{"formula": "1T-Li₂MnO₂", "case": "+1.5% uniaxial strain along [0001]", "xc": "PBEsol+U", "lowest optical phonon at the zone centre (negative if imaginary) [cm⁻¹]": 211.6}
{"formula": "CdZn₅S₃Se₃", "sg": "Cm, no. 8", "case": "-1.5% biaxial strain in the (100) plane", "xc": "Stillinger-Weber (force field)", "volume [Å³ per atom]": 22}
{"formula": "CrCl3", "case": "sheet", "xc": "DFT (PBEsol)", "lowest optical phonon at the zone centre (negative if imaginary) [cm⁻¹]": 108.1}
{"formula": "GeSiN₂O", "sg": "Cc, no. 9", "case": "-1.5% biaxial strain in the (001) plane", "xc": "DFT (PBE)", "longest distance from O to its first shell of neighbours [Å]": 1.773, "strain normal to the (001) plane [%]": 0.301}
{"formula": "Fe₄Ni", "sg": "I4/mmm, no. 139", "xc": "DFT (PBE)", "density of states within about 0.2 eV of the Fermi level [states/eV per atom]": 0.799, "spin polarisation near the Fermi level [%]": -25.77, "largest spin moment on one atom [μB]": 2.474}
{"formula": "Pb2ZnBr6", "sg": "I4/mmm", "case": "on the lattice of Pb2ZnCl6", "xc": "rVV10", "calculated smallest direct gap [eV]": 2.284}
{"formula": "barium aluminum niobate", "sg": "Fm3̄m, no. 225", "xc": "DFT (PBE)", "remark": "doubtful", "mean electron effective mass [electron masses]": 1.01}
{"formula": "Ti₃Co₂NiSi₃", "sg": "Amm2, no. 38", "xc": "DFT (PBEsol)", "density of states within about 0.2 eV of the Fermi level [states/eV per atom]": 0.756}
{"formula": "LiAg₃H₄F₈", "sg": "R3̄m, no. 166", "xc": "DFT (PBEsol)", "volume [Å³ per atom]": 12}
{"formula": "Fe₂PtPdNi₈", "sg": "Pm, no. 6", "xc": "DFT (PBE)", "lattice constant a [Å]": 5.142, "lattice constant b [Å]": 3.601, "lattice constant c [Å]": 8.106, "density [g/cm³]": 10.26, "mean distance to the nearest neighbour [Å]": 2.476, "β of the conventional cell [°]": 107.8}
{"formula": "collapsed tetragonal CaFe2As2", "sg": "I4/mmm", "xc": "TPSS", "volume [Å³ per atom]": 16}
{"formula": "Sn2ZrTiO6", "sg": "R3m", "xc": "LAK", "hole mass (harmonic mean over directions) [m_e]": 0.775}
{"formula": "Cu₁₅Al₄", "sg": "P4/mmm, no. 123", "xc": "DFT (PBE)", "calculated band gap [eV]": 0.0}
{"formula": "cubic perovskite caesium calcium bromide", "case": "at 3 GPa", "xc": "CHGNet 0.3.0 (machine-learned potential)", "volume [Å³ per atom]": 34}
{"formula": "zirconium titanate", "sg": "I4̄m2, no. 119", "case": "-2.4% uniaxial strain along [110]", "xc": "DFT-LDA", "energy relative to the unstrained cell [meV/atom]": 3.089, "uniaxial stress, positive in tension [GPa]": -3.153}
{"formula": "NaLiTaVO₆", "sg": "R3, no. 146", "case": "+2.4% biaxial strain in the (11-20) plane, other dimensions held", "xc": "PET-OMAD-S+D3(BJ) (machine-learned potential)", "energy relative to the unstrained cell [meV/atom]": 10.22, "mean in-plane stress, positive in tension [GPa]": 6.168}
{"formula": "Ni₈GeSi₇", "sg": "Pm, no. 6", "case": "+3.6% uniaxial strain along [001]", "xc": "r2SCAN meta-GGA", "density of states within about 0.4 eV of the Fermi level [states/eV per atom]": 0.298, "uniaxial stress, positive in tension [GPa]": 4.088}
{"formula": "bismuth(III) phosphate", "sg": "Cmcm, no. 63", "xc": "LAK", "mean electron effective mass [electron masses]": 0.57}
{"formula": "antiperovskite Cu₃PdN", "xc": "r2SCAN meta-GGA", "calculated band gap [eV]": 0.0}
{"formula": "AgNdO2", "sg": "I41/amd", "xc": "MACE-MPA-0 (machine-learned potential)", "remark": "without LO-TO splitting", "highest zone-center phonon frequency [cm⁻¹]": 350}
{"formula": "GeTiO₄", "sg": "P6₃, no. 173", "xc": "PET-OMat-S (machine-learned potential)", "volume [Å³ per atom]": 22}
{"formula": "rhombohedral double perovskite Ba₂BiTaO₆", "case": "-3% biaxial strain in the (0001) plane, other dimensions held", "xc": "vdW-DF2", "mean electron effective mass [electron masses]": 0.49}
{"formula": "W₃Al", "sg": "Pm3̄n, no. 223", "xc": "r2SCAN meta-GGA", "bulk modulus [GPa]": 268}
{"formula": "Ni₃PtSi₄", "sg": "Pm, no. 6", "xc": "r2SCAN+rVV10", "density of states within about 0.2 eV of the Fermi level [states/eV per atom]": 0.286}
{"formula": "Ni2CsSe2", "sg": "I4/mmm", "xc": "DFT (PBE)", "formation energy [eV per atom]": -0.5}
{"formula": "SnSi₄CGe₄", "sg": "Imm2, no. 44", "xc": "r2SCAN+rVV10", "remark": "doubtful: it includes the strain energy of another functional's geometry", "formation energy [eV per atom]": 0.2}
{"formula": "LiAgTaNbO₆", "sg": "R3, no. 146", "xc": "SCAN", "volume [Å³ per atom]": 12}
{"formula": "Sc2ZrN2S2", "sg": "P-6m2", "xc": "RPBE", "mean electron effective mass [electron masses]": 0.86}
{"formula": "B8 magnesium telluride", "case": "at 3 GPa", "xc": "r2SCAN+SOC", "volume [Å³ per atom]": 25, "experiment": "MgTe (P63mc) at ambient pressure: volume 32.42 Å³/atom (diffraction)"}
{"formula": "PtLiAu₂", "sg": "P2/m, no. 10", "xc": "MACE-MPA-0 (machine-learned potential)", "remark": "without LO-TO splitting", "highest zone-center phonon frequency [cm⁻¹]": 312}
{"formula": "InAs", "sg": "Pmmn", "xc": "DFT (PBE)", "volume [Å³ per atom]": 23, "experiment": "InAs (F-43m): volume 27.79 Å³/atom (diffraction)"}
{"formula": "Cr₂WMoN₄", "sg": "P3m1, no. 156", "xc": "MACE-MPA-0 (machine-learned potential)", "formation energy [eV per atom]": -0.4}